formula	symmetry	system	method	result	measured
orthorhombic In<sub>3</sub>CuSi<sub>2</sub>	No. 63	-	r²SCAN	formation energy per atom 0.03 eV per atom	-
trigonal GaZnMn<sub>4</sub>	No. 156	-	r²SCAN	shear modulus 44 GPa; elastic modulus 113 GPa	-
tetragonal VTaO<sub>4</sub>	No. 109	-	r2SCAN+U	shear modulus 105.1 GPa; elastic modulus 274 GPa	-
trigonal Cd<sub>3</sub>Cu<sub>7</sub>Ni<sub>5</sub>Sc<sub>3</sub>	No. 156	-	r²SCAN	K<sub>0</sub> 138 GPa	-
orthorhombic NO<sub>2</sub>(201)	No. 62	-	r2SCAN+rVV10	specific surface energy 0.14 J/m²	-
tetragonal Tc<sub>3</sub>Sn<sub>3</sub>Sr<sub>2</sub>Ba<sub>4</sub>O<sub>18</sub>	No. 123	-	HSE06	formation energy per atom -2.25 eV per atom	-
Ti2WPt	Fm-3m	-	r²SCAN	formation energy per atom -0.56 eV per atom	-
trigonal AlGaMn<sub>6</sub>Nb<sub>2</sub>Hf<sub>2</sub>	No. 164	-	r²SCAN	net magnetic moment μ 0.00 Bohr magnetons per atom	-
cubic W<sub>4</sub>KO<sub>12</sub>	No. 229	-	r²SCAN	formation energy per atom -2.32 eV per atom	-
monoclinic Cu<sub>3</sub>BiCs<sub>2</sub>F<sub>11</sub>	No. 8	-	r2SCAN+U	E(lowest non-FM order) − E(FM) -24 meV per magnetic atom	-
monoclinic Rh<sub>2</sub>La<sub>3</sub>Ge<sub>4</sub>	No. 12	-	r²SCAN	formation energy per atom -0.95 eV per atom	-
monoclinic LiSiBO<sub>4</sub>	No. 7	-	evGW0 from r2SCAN	E<sub>g</sub>^dir (evGW₀) 10.67 eV	-
rhombohedral ZrCaN<sub>2</sub>	No. 166	-	r2SCAN+rVV10	net magnetic moment μ 0.00 Bohr magnetons per atom	-
monoclinic GaC<sub>3</sub>N<sub>5</sub>	No. 6	-	r2SCAN+rVV10	formation energy per atom -0.04 eV per atom	-
trigonal HfNiBeS<sub>4</sub>	No. 156	-	r2SCAN+rVV10	V/N 17.6 Å³ per atom	-
Mn3Co6Ge2P	Cmcm	-	r²SCAN	calculated density 8.38 g/cm^3; decomposition energy (negative if stable) 82 meV atom⁻¹; cohesive energy 4.36 eV per atom; total DOS at the Fermi energy 0.26 per eV per atom	-
tetragonal AuAs<sub>3</sub>(001)	No. 122	-	r2SCAN+rVV10	specific surface energy 0.49 J/m²	-
CaAgBi2	P4/nmm	no spin	r²SCAN	formation energy per atom -0.43 eV per atom	-
tetragonal Re<sub>2</sub>IrRhCu<sub>2</sub>S<sub>8</sub>	No. 121	element: H	HSE06	average binding energy of interstitial H -1.35 eV; relative volume change on filling with hydrogen 3.4 %; calculated band gap after filling with hydrogen 0.84 eV	-
hexagonal ZrMnO<sub>3</sub>	No. 185	-	r2SCAN+U	V/N 12.2 Å³ per atom	-
monoclinic TaBF<sub>8</sub>	No. 12	-	r2SCAN+rVV10	calculated density 3.96 g/cm^3; decomposition energy (negative if stable) 37 meV atom⁻¹; cohesive energy 5.44 eV per atom	-
tetragonal TiCoN(110)	No. 129	-	r²SCAN	work function Φ 3.71 eV	-
monoclinic NiN<sub>2</sub>O<sub>2</sub>F<sub>4</sub>	No. 12	-	r2SCAN+rVV10	decomposition energy (negative if stable) 27 meV atom⁻¹; cohesive energy 3.74 eV per atom	-
monoclinic NbAg<sub>2</sub>SbO<sub>6</sub>	No. 12	-	r²SCAN	net magnetic moment μ 0.00 Bohr magnetons per atom	-
fluorite-type Al<sub>2</sub>Pt	No. 225	-	r²SCAN	V/N 17.1 Å³ per atom	volume = 17.20 Å³/atom (diffraction)
triclinic Fe<sub>4</sub>MgO<sub>5</sub>	No. 2	-	r2SCAN+U	K<sub>0</sub> 164 GPa	Mg0.2Fe0.8O (alloy, NaCl-type cubic, Fm-3m): bulk modulus = 148 GPa (300 K, hydrostatic static compression)
L21 AlZrCu<sub>2</sub>	-	-	r²SCAN	net magnetic moment μ 0.00 Bohr magnetons per atom	-
tetragonal Zn<sub>2</sub>Fe<sub>4</sub>Ba<sub>3</sub>As<sub>4</sub>P<sub>2</sub>	No. 107	-	r²SCAN	calculated density 5.87 g/cm^3; decomposition energy (negative if stable) 16 meV atom⁻¹; cohesive energy 3.83 eV per atom; total DOS at the Fermi energy 0.05 per eV per atom	-
cubic CoNi<sub>4</sub>GeO<sub>8</sub>	No. 216	transition: Curie	HSE06 fit to orders	mean-field Curie temperature from HSE06 energy mapping 813 K; HSE06 Weiss constant from a fit to ordered spin states -1009 K; magnon bandwidth from HSE06 energy mapping 165 meV; magnon stiffness by total-energy mapping with HSE06 892 meV Å²	-
monoclinic W<sub>6</sub>MnCo<sub>5</sub>Li<sub>2</sub>Na<sub>6</sub>O<sub>28</sub>	No. 8	-	HSE06	V/N 13.6 Å³ per atom	-
orthorhombic MoNbTi<sub>2</sub>	No. 44	-	r2SCAN with the coupling to phonons	γ (r2SCAN) 26.66 mJ/(mol K²)	-
ScNi2SiB2	Cmmm	-	r²SCAN	V/N 10.5 Å³ per atom	-